Task: estimate the HSE06 result for Lu3NbO7 (C2221, #20).
Answer: theoretical minimum direct band gap 4.47 eV
Experiment gives Lu3NbO7 (alloy, Fm-3m) a band gap of 3.8 eV (absorption edge in optical transmission).